Computed values

We ran r²SCAN on HfTa2TiO8 (Pm, no. 6) (at 8 GPa) and found that its density of states within about 0.4 eV of the Fermi energy is 0.346 states/eV per atom, its spin polarisation of the electronic states near the Fermi level is 38.78 % and its largest atomic spin magnetic moment is 0.594 μB.
We ran DFT-LDA on ZrTi3O8 (C2/m, no. 12) (+1% biaxial strain in the (001) plane) and found that its computed lowest direct band-gap energy E_dir is 1.912 eV.
When Rb4IrAuC4 (P-3m1, no. 164) is calculated with MACE-MPA-0 (machine-learned potential) (remark: without LO-TO splitting), the top zone-centre optical mode is 1710 cm-1.
When FeCoPtNi (Pmmm) (+2% biaxial strain in the (001) plane, other dimensions held) is calculated with DFT-LDA, the net magnetization is 1.4 Bohr magnetons per atom. Experiment gives unstrained FeCoPtNi (alloy, Fm-3m) a saturation moment per atom of 1.452 μB (50 K, isothermal magnetization).
We ran GGA-PBEsol on a sheet of Bi2ScSbTe6 and found that its computed lowest direct band-gap energy E_dir is 1.182 eV.
When Cd2SeTe (P-4m2, no. 115) (+3% biaxial strain in the (001) plane, other dimensions held) is calculated with Stillinger-Weber (force field) (remark: without LO-TO splitting), the top zone-centre optical mode is 231 cm-1.
We ran MACE-MPA-0 (machine-learned potential) on Pb5S4Se (R-3m, no. 166) (+0.8% uniaxial strain along [1-100]) and found that its volume is 28 Å³ per atom.
When SnSi5C4Ge2 (P3m1) is calculated with PET-OMAD-S (machine-learned potential) (remark: without LO-TO splitting), the top zone-centre optical mode is 794 cm-1.
We ran MACE-MPA-0 (machine-learned potential) on Ba2InSbO6 (R-3, no. 148) and found that its volume is 15 Å³ per atom.
When Na9Sn4 (Cmcm, no. 63) (+1.5% shear strain between [010] and [001]) is calculated with vdW-DF, the computed energy gap is 0.0 eV.
When TaAg3 (Pm-3m) (on the lattice of TaIr3) is calculated with PET-MAD-S 1.6 (machine-learned potential), the Hill-averaged shear modulus GH is 39.06 GPa, the Hill-averaged Young's modulus is 112.0 GPa, the elastic modulus C11 is 288.3 GPa, the elastic modulus C12 is 280.0 GPa, the elastic modulus C44 is 111.1 GPa and the Poisson's ratio from the Hill-averaged bulk and shear moduli is 0.434.
When YGa2Al3N6 (P3m1, no. 156) is calculated with GGA-PBEsol, the hole effective mass (harmonic mean over directions) is 0.892 m₀.
When CaSrZr2O6 (Cmmm, no. 65) is calculated with GGA-PBEsol, the lowest zone-center optical phonon frequency (negative if imaginary) is -117.7 cm-1.
We ran GGA-PBEsol on HfW2TaO8 (P2/m, no. 10) and found that its ρ is 10.21 g/cm3, its mean distance to the closest neighbouring atom is 1.995 Å, its lattice parameter a is 4.923 Å, its unit-cell edge length b is 2.869 Å, its cell parameter along the c axis is 9.848 Å and its lattice angle β of the conventional cell is 90.91 degrees.
We ran GGA-PBEsol on GaAl3N4 (P-43m, no. 215) (-0.8% biaxial strain in the (001) plane) (remark: without LO-TO splitting) and found that its top zone-centre optical mode is 712 cm-1.
We ran vdW-DF-C09 on CdSnSb2 (P3m1, no. 156) (+2% uniaxial strain along [0001]) and found that its volume is 35 Å³ per atom.